DFT-LDA run on GeSe, C substituting for Ge in a sheet, under +0.75% of biaxial strain in its plane, 1 in 16 finished: ionization potential = 5.29 eV
r²SCAN run on Cd6SnSb in #123, lead substituting for cadmium (next to 8 Cd and 2 Sb), 4.17% Pb doping finished: density of states within about 0.4 eV of the Fermi level = 0.322 states/eV per atom
GGA-PBE run on (110) PbGe surface in #216, film 11.4 angstroms in thickness finished: surface energy = 0.51 J/m²
rev-vdW-DF2 run on CdI2-type FeBr2 in P-3m1 finished: volume = 24.2 Å³ per atom [expt.: volume = 25.63 Å³/atom (293 K, diffraction)]
HSE06+D3(BJ) run on kesterite copper zinc tin sulphide finished: theoretical band gap = 1.32 eV
PW91 run on ilmenite-type ZnTiO3 in R-3, (0001) surface, 4.6 Å film finished: ionization potential = 6.05 eV
DFT-LDA run on Ga2AsBi in #160, antimony substituting for arsenic, 1 of 13 replaced finished: density of states within about 0.4 eV of the Fermi level = 0.122 states/eV per atom
GGA-PBE run on Ru3IrO8 in #47, antimony substituting for ruthenium (site 1 of 3), 1 of 6 replaced finished: lattice constant a = 3.160 Å, lattice constant b = 6.448 Å, lattice constant c = 6.455 Å, mean distance from the doped site to its 6 nearest neighbours = 2.023 Å, change in volume per atom = 2.166 %
GGA-PBE run on rhombohedral lanthanum iron oxide, neutral lanthanum vacancy, simulation box of 30 atoms finished: mean outward shift of the defect site's first shell of neighbours = 0.235 Å, largest shift of a host atom = 0.237 Å
SCAN run on Rb2KAsCl3F3 in #42 (remark: doubtful: it includes the strain energy of another functional's geometry) finished: energy of mixing from Rb2KAsF6 and Rb2KAsCl6 in the Fm-3m structure = 5.705 meV/atom
DFT-LDA run on sphalerite (zinc monosulfide), (110) slab, film 7.7 angstroms in thickness finished: ionization potential = 6.26 eV [expt.: ionisation energy = 7.5 eV ((110) face, photoemission)]
rev-vdW-DF2 run on Ta2PdS6 in #12, ultrathin sheet, thickness of 2 layers finished: work function = 5.63 eV
GGA-PBEsol run on (110) α-elemental iron surface, film 7.9 angstroms in thickness finished: mean distance to the nearest neighbour = 2.397 Å, distance between the film's outermost nuclei = 5.882 Å, shortest distance between two atoms = 2.397 Å
GGA-PBE run on TiMo3CN in Imm2, (100) surface, 4.3 Å film finished: density of states within about 0.2 eV of the Fermi level = 0.706 states/eV per atom
r²SCAN run on Sc2PBr3 in P4/mmm, neutral Br vacancy (4-fold site), 24-atom cell (remark: doubtful) finished: density of states within about 0.4 eV of the Fermi level = 0.423 states/eV per atom
GGA-PBE run on galena (lead monosulfide), (110) slab, film 8.3 angstroms in thickness finished: theoretical smallest direct gap = 1.375 eV [expt.: bulk PbS (rocksalt, Fm-3m): smallest direct gap = 0.41 eV (300 K)]